ZrTa₄C₅ (R-3m), at 5 GPa by GGA-PBEsol → calculated band gap 0.00 eV
WMoS₃Se (P3m1), +1.6% biaxial strain parallel to (0001), zero out-of-plane strain by GW (G0W0@LDA) (remark: doubtful) → calculated band gap 0.93 eV
SrHfAs6 (Cm) by GGA-PBE → calculated band gap 0.00 eV
Ru2GeSi (P21), +1.6% uniaxial strain along [010], other dimensions held by mBJ (remark: doubtful: the gap is so narrow that the bands may be crossed or inverted) → calculated band gap 0.13 eV; vs measured: unstrained RuSi0.5Ge0.5 (alloy, P213): band gap = 0.2 eV (electrical transport)
Mn2OTe (P3m1) by HSE → calculated band gap 0.00 eV
NaLi2CuO2 (I4mm), +1.5% biaxial strain in the (001) plane by DFT-LDA → calculated band gap 2.35 eV
Ge₂SiC (P3m1), at 0.5 GPa by rev-vdW-DF2 → calculated band gap 0.00 eV
V₃Sb₇ (Im-3m), keeping the Mo₃Sb₇ lattice by GGA-PBEsol → calculated band gap 0.00 eV
Pb3SO6 (P21/m) by rev-vdW-DF2 → calculated band gap 2.83 eV
MgZnW₂O₈ (P2), at 4 GPa by GGA-PBEsol → calculated band gap 2.95 eV
ordered Sc₀.₇₅Al₀.₂₅N (Pm), (010) biaxial strain, ε = -2% by HSE → calculated band gap 2.02 eV
Pt₂GaAl₂ (P3m1), keeping the Ni₂GaAl₂ lattice by r²SCAN → calculated band gap 0.00 eV